Computed values

Al2O3 (space group R-3) by LDA (remark: doubtful: it includes the strain energy of another functional's geometry) → E_f -3.38 eV per atom; vs lab value: Al2O3 (rhombohedral, R-3c): formation enthalpy = -1675.7 kJ/mol (298 K)
Ba2Ni2OS2F2 (space group I4/mmm) by PBE (remark: doubtful: it includes the strain energy of another functional's geometry) → E_f -1.84 eV per atom
Ge2Si5C5 (space group Cm) by PET-OMAD-S (machine-learned potential) → E_f 0.54 eV per atom
FePt (space group Pm-3m) by SevenNet-0 (machine-learned potential) (remark: not the ground state) → E_f -0.11 eV per atom; vs lab value: FePt (P4/mmm): formation enthalpy = -46 kJ/mol (high-temperature direct synthesis calorimetry)
W4S5Te3 (space group P3m1) by PBE+D3(BJ) → E_f -0.55 eV per atom
PbZnTe2 (space group R3m) by PET-OMat-S (machine-learned potential) → E_f -0.32 eV per atom
Na2Zn2CSe (space group P4mm) by vdW-DF-cx (remark: doubtful: it includes the strain energy of another functional's geometry) → E_f -0.05 eV per atom
Cs4RbF5 (space group C2/m) by rev-vdW-DF2 (remark: doubtful: it includes the strain energy of another functional's geometry) → E_f -2.79 eV per atom